Simulation summary

Task: estimate the DFT-PBE result for tetragonal Ni2Ga2Sn [P-4c2, no. 116].
Answer: lattice constant a 5.803 Å and c-axis length 9.600 Å

Task: estimate the DFT-PBE result for orthorhombic HfZrNbN3 [Imm2, no. 44].
Answer: lattice constant a 3.196 Å, b-axis lattice constant 4.503 Å, c-axis length 9.650 Å, density 9.677 g/cm3, mean nearest-neighbor separation 2.235 Å and shortest Zr nearest-neighbour distance 2.256 Å

Task: estimate the DFT-PBEsol result for Pb2RuTaO6 [P4/mmm] (+2% uniaxial strain along [001]).
Answer: lattice constant a 3.987 Å, c-axis length 8.116 Å, density 10.20 g/cm3, mean nearest-neighbor separation 2.128 Å, shortest O nearest-neighbour distance 1.993 Å and longest O bond length in the first coordination shell 2.063 Å

Q: What does DFT-PBE give for monoclinic Li2TaNbO6 [C2, no. 5] (ε_[010] = +0.5%, uniaxial)?
A: The lattice constant a is 5.090 Å, the b-axis lattice constant is 9.771 Å, the c-axis length is 5.145 Å, the density is 5.060 g/cm3, the mean nearest-neighbor separation is 1.983 Å and the shortest Nb nearest-neighbour distance is 1.956 Å.

Q: What does PBE+D3(BJ) give for rhombohedral VMn3O8 [R-3m, no. 166] (ε_[11-20] = +2.25%, uniaxial)?
A: The lattice constant a is 5.788 Å, the c-axis length is 13.52 Å, the density is 4.306 g/cm3, the mean nearest-neighbor separation is 1.914 Å, the shortest V nearest-neighbour distance is 1.916 Å and the longest V bond length in the first coordination shell is 1.943 Å.

Q: What does DFT-PBE give for cubic GeCo [Pm-3m, no. 221] (ferromagnetic)?
A: The lattice constant a is 2.932 Å, the density is 8.669 g/cm3 and the mean nearest-neighbor separation is 2.539 Å.
In the lab, GeCo (Ni3Sn4 type, C2/m) shows a density of 8.24 g/cm³ (pycnometric).

Task: estimate the DFT-PBEsol result for orthorhombic AlTaO4 (aluminum tantalate) [Pbcn, no. 60] (under biaxial strain of +1% in the (010) plane).
Answer: lattice constant a 4.519 Å, b-axis lattice constant 11.21 Å, c-axis length 4.815 Å, density 7.406 g/cm3, mean nearest-neighbor separation 1.902 Å and shortest Ta nearest-neighbour distance 1.924 Å
In the lab, AlTaO4 (Pbcn) shows a = 4.473, b = 11.308, c = 4.775 Å (diffraction, on the paper's own axes). In the lab, unstrained AlTaO4 (alumotantite, Pbcn) shows a density of 7.47 g/cm³.

Q: What does DFT-PBEsol give for cubic Fe3Al (triiron aluminide) [Fm-3m, no. 225]?
A: The lattice constant a is 5.686 Å, the density is 7.028 g/cm3 and the mean nearest-neighbor separation is 2.462 Å.
Experiment gives it a = 5.792 Å (BiF3 type (D03)) and a density of 6.72 g/cm³.

Q: What does DFT-PBEsol give for rhombohedral MgZn5O6 [R3, no. 146]?
A: The lattice constant a is 5.610 Å, the c-axis length is 15.61 Å, the density is 5.237 g/cm3 and the mean nearest-neighbor separation is 1.969 Å.

Task: estimate the rev-vdW-DF2 result for trigonal AlBN2 [P3m1, no. 156].
Answer: lattice constant a 2.786 Å, c-axis length 13.99 Å, density 3.484 g/cm3, mean nearest-neighbor separation 1.670 Å, shortest Al nearest-neighbour distance 1.803 Å and longest Al bond length in the first coordination shell 1.888 Å

Q: What does DFT-PBEsol give for orthorhombic ruthenium diboride?
A: The lattice constant a is 2.850 Å, the b-axis lattice constant is 4.625 Å, the c-axis length is 4.024 Å, the density is 7.683 g/cm3, the mean nearest-neighbor separation is 1.928 Å and the shortest B nearest-neighbour distance is 1.814 Å.
Measurements on it find a = 4.646, b = 2.866, c = 4.046 Å (orthorhombic, powder XRD, on the paper's own axes) and a density of 7.567 g/cm³ (X-ray).

Q: What does DFT (r2SCAN) give for trigonal PtCuAl [P3m1, no. 156] (under an applied pressure of 9 GPa)?
A: The lattice constant a is 2.767 Å, the c-axis length is 6.026 Å, the density is 11.87 g/cm3, the mean nearest-neighbor separation is 2.509 Å and the ⟨d⟩ from the Pt site to its 12 NNs is 2.687 Å.

Task: estimate the DFT-PBE result for Hf3Si3N8 [P-6] (remark: doubtful).
Answer: lattice constant a 8.388 Å and ⟨d⟩ from the Hf site to its 4 NNs 2.036 Å

Task: estimate the DFT-PBE result for spinel CdIn2O4 [Fd-3m].
Answer: lattice constant a 9.332 Å, density 6.638 g/cm3, mean nearest-neighbor separation 2.219 Å, shortest In nearest-neighbour distance 2.217 Å and longest In bond length in the first coordination shell 2.217 Å
As measured, it has a = 9.165 Å (spinel) and a density of 6.92 g/cm³ (spinel, powder).

Q: What does DFT (r2SCAN) give for GaSc5N6 [Amm2] (-1.5% biaxial strain in the (001) plane)?
A: The lattice constant a is 4.429 Å, the b-axis lattice constant is 3.587 Å, the c-axis length is 19.48 Å, the density is 4.061 g/cm3, the mean nearest-neighbor separation is 2.095 Å and the shortest Sc nearest-neighbour distance is 2.068 Å.

Q: What does DFT-PBE give for ZrTi3O8 [P-4m2] (-2.4% biaxial strain in the (001) plane)?
A: The lattice constant a is 3.768 Å, the c-axis length is 10.35 Å, the density is 4.100 g/cm3, the mean nearest-neighbor separation is 1.953 Å, the shortest Zr nearest-neighbour distance is 2.004 Å and the longest Zr bond length in the first coordination shell is 2.248 Å.

Task: estimate the DFT-PBEsol result for Co2PtNi2 [R-3m] (+0.8% biaxial strain in the (0001) plane).
Answer: lattice constant a 2.591 Å, c-axis length 30.38 Å, density 12.13 g/cm3, mean nearest-neighbor separation 2.458 Å, shortest Pt nearest-neighbour distance 2.591 Å and longest Pt bond length in the first coordination shell 2.636 Å

Task: estimate the DFT-PBEsol result for murashkoite (iron monophosphide).
Answer: lattice constant a 5.104 Å, b-axis lattice constant 3.008 Å, c-axis length 5.716 Å, density 6.572 g/cm3 and mean nearest-neighbor separation 2.208 Å
Experimentally, FeP (Pnma) has a = 5.197, b = 3.099, c = 5.794 Å (orthorhombic MnP-type, 300 K, Pnma setting, diffraction, on the paper's own axes) and a density of 6.07 g/cm³ (orthorhombic).

Q: What does DFT-PBE give for rhombohedral Sn3Ge3N8 [R3, no. 146] (under biaxial strain of +1.6% in the (0001) plane)?
A: The lattice constant a is 10.35 Å, the c-axis length is 6.262 Å, the density is 5.888 g/cm3, the mean nearest-neighbor separation is 1.920 Å, the shortest N nearest-neighbour distance is 1.855 Å and the longest N bond length in the first coordination shell is 2.079 Å.

Q: What does DFT-PBE give for monoclinic NbVW2 [P2/m, no. 10] (ε_[010] = -2.4%, uniaxial)?
A: The lattice constant a is 2.782 Å, the b-axis lattice constant is 4.360 Å, the c-axis length is 5.280 Å, the density is 13.45 g/cm3, the mean nearest-neighbor separation is 2.688 Å and the shortest W nearest-neighbour distance is 2.678 Å.

Task: estimate the DFT (LDA) result for rhombohedral Ge9Si [R3m, no. 160] (under biaxial strain of +2.4% in the (0001) plane).
Answer: lattice constant a 4.056 Å, c-axis length 47.98 Å, density 4.969 g/cm3, mean nearest-neighbor separation 2.430 Å, shortest Ge nearest-neighbour distance 2.388 Å and longest Ge bond length in the first coordination shell 2.469 Å

Q: What does PBE+D3(BJ) give for PdAs2 [I4/mmm]?
A: The lattice constant a is 2.989 Å, the c-axis length is 11.41 Å, the density is 8.352 g/cm3, the mean nearest-neighbor separation is 2.705 Å, the shortest Pd nearest-neighbour distance is 2.705 Å and the longest Pd bond length in the first coordination shell is 2.989 Å.
Experiment gives PdAs2 (pyrite, Pa-3) a density of 7.94 g/cm³ (298 K).

Q: What does DFT-PBE give for trigonal ScAlP2 [P3m1, no. 156] (under an applied pressure of 4 GPa)?
A: The lattice constant a is 3.962 Å, the c-axis length is 6.573 Å, the density is 2.488 g/cm3 and the mean nearest-neighbor separation is 2.392 Å.

Task: estimate the rev-vdW-DF2 result for trigonal SnSSe [P-3m1, no. 164] (under an applied pressure of 2 GPa).
Answer: lattice constant a 3.749 Å, c-axis length 11.45 Å, density 5.471 g/cm3, mean nearest-neighbor separation 2.657 Å and ⟨d⟩ from the Sn site to its 6 NNs 2.657 Å
Measurements on SnSSe (CdI2 type (C6), P-3m1) at ambient pressure find a = 3.716 Å.

Task: estimate the DFT (r2SCAN) result for hexagonal RuTiCN [P6_3mc, no. 186] (under an applied pressure of 4 GPa).
Answer: lattice constant a 2.943 Å, c-axis length 11.07 Å, density 6.999 g/cm3, mean nearest-neighbor separation 1.990 Å, shortest C nearest-neighbour distance 2.023 Å and longest C bond length in the first coordination shell 2.310 Å

Task: estimate the DFT-PBEsol result for chalcopyrite CuAlSe2 [I-42d].
Answer: lattice constant a 5.562 Å, c-axis length 11.04 Å, density 4.835 g/cm3, mean nearest-neighbor separation 2.398 Å, shortest Cu nearest-neighbour distance 2.394 Å and longest Cu bond length in the first coordination shell 2.394 Å
Measurements on it find a = 5.607 Å and a density of 4.7 g/cm³ (chalcopyrite).

Q: What does DFT-PBEsol give for InFeNP [Pmm2] (-1.5% biaxial strain in the (001) plane)?
A: The lattice constant a is 3.344 Å, the b-axis lattice constant is 3.517 Å, the c-axis length is 5.072 Å, the density is 6.002 g/cm3, the mean nearest-neighbor separation is 1.992 Å and the shortest Fe nearest-neighbour distance is 1.804 Å.

Task: estimate the DFT-PBEsol result for NaYBi6 [P4/mmm].
Answer: lattice constant a 4.826 Å, c-axis length 9.978 Å, density 9.759 g/cm3, mean nearest-neighbor separation 3.412 Å, shortest Y nearest-neighbour distance 3.412 Å and longest Y bond length in the first coordination shell 3.459 Å

Q: What does PBE+D3(BJ) give for trigonal Ga2AlB3N6 [P3m1, no. 156]?
A: The lattice constant a is 2.636 Å, the c-axis length is 19.89 Å, the density is 3.924 g/cm3 and the mean nearest-neighbor separation is 1.766 Å.

Q: What does DFT-PBEsol give for tetragonal Fe2Co3Ni3 [P4mm, no. 99] (under biaxial strain of -3% in the (001) plane)?
A: The lattice constant a is 3.382 Å, the c-axis length is 7.216 Å, the density is 9.344 g/cm3, the mean nearest-neighbor separation is 2.392 Å, the shortest Ni nearest-neighbour distance is 2.392 Å and the longest Ni bond length in the first coordination shell is 2.485 Å.

Q: What does DFT-PBEsol give for HfTi2NiSi4 [Pm] (-1.5% uniaxial strain along [001])?
A: The lattice constant a is 4.970 Å, the b-axis lattice constant is 3.856 Å, the c-axis length is 6.125 Å, the density is 6.434 g/cm3, the mean nearest-neighbor separation is 2.457 Å and the shortest Si nearest-neighbour distance is 2.279 Å.

Q: What does DFT-PBEsol give for cotunnite-type strontium hydride?
A: The lattice constant a is 6.241 Å, the b-axis lattice constant is 3.810 Å, the c-axis length is 7.194 Å, the density is 3.480 g/cm3 and the mean nearest-neighbor separation is 2.447 Å.
As measured, SrH2 (Pnma) has a = 6.382, b = 3.874, c = 7.322 Å (powder X-ray diffraction, on the paper's own axes) and a density of 3.27 g/cm³ (distorted PbCl2 type).